{"formula": "Ga2TeSe", "sg": "P3m1", "case": "P3m1 order with 0% unlike pairs", "xc": "HSE06+D3", "V/N [Å^3/atom]": 28}
{"formula": "sodium calcium iridium hydride (NaCaIrH6)", "sg": "P4/nmm", "case": "+1.6% equibiaxial strain in (001)", "xc": "DFT-r2SCAN", "V/N [Å^3/atom]": 11}
{"formula": "La-Zn-Al compound La2Zn5Al3", "sg": "P-4m2", "case": "at 4.5 GPa", "xc": "HISS+SOC", "V/N [Å^3/atom]": 19}
{"formula": "Pt-Co-Pd compound Pt3Co5Pd2", "sg": "P3m1", "xc": "EAM (force field)", "V/N [Å^3/atom]": 13}
{"formula": "Zr-Mg-Ga compound ZrMg2Ga", "sg": "I4/mmm", "xc": "DFT-r2SCAN", "V/N [Å^3/atom]": 21}
{"formula": "NbW2S5Te", "sg": "Cm", "case": "-1% biaxial strain in the (010) plane", "xc": "GFN1-xTB (tight binding)", "V/N [Å^3/atom]": 17}
{"formula": "calcium cobalt nickel silicide (CaCoNiSi2)", "sg": "P4_2/mmc", "xc": "DFT-r2SCAN", "V/N [Å^3/atom]": 15}
{"formula": "Fe3CuSi4", "sg": "R3", "xc": "DFT-PBEsol", "V/N [Å^3/atom]": 11}
{"formula": "Ir3Ge7-type molybdenum antimonide", "case": "uniaxial strain ε = +2% along [001]", "xc": "DFT-PBEsol", "V/N [Å^3/atom]": 22}
{"formula": "nickel telluride (Ni3Te4)", "sg": "R-3m", "case": "at 5 GPa", "xc": "HISS", "V/N [Å^3/atom]": 19}
{"formula": "zinc-blende ZnSe", "sg": "F-43m", "case": "started as zinc blende", "xc": "DFT-PBEsol", "V/N [Å^3/atom]": 22, "expt.": "volume 22.76 Å³/atom (diffraction)"}
{"formula": "Y3Ru2In", "sg": "P4/mmm", "case": "+2% uniaxial strain along [100]", "xc": "HSEsol", "V/N [Å^3/atom]": 21}
{"formula": "ZnSb2SeSCl2", "sg": "Cm", "xc": "DFT-PBEsol", "V/N [Å^3/atom]": 25}
{"formula": "Cu2CdGeTe4", "sg": "I-4", "xc": "SevenNet-l3i5 (machine-learned potential)", "V/N [Å^3/atom]": 30}
{"formula": "Pt2Pd3", "sg": "I4/mmm", "xc": "DFT-PBEsol", "V/N [Å^3/atom]": 15}
{"formula": "GeSiO4", "sg": "P-421m", "case": "+0.8% biaxial strain in the (100) plane", "xc": "DFT-PBEsol", "V/N [Å^3/atom]": 9}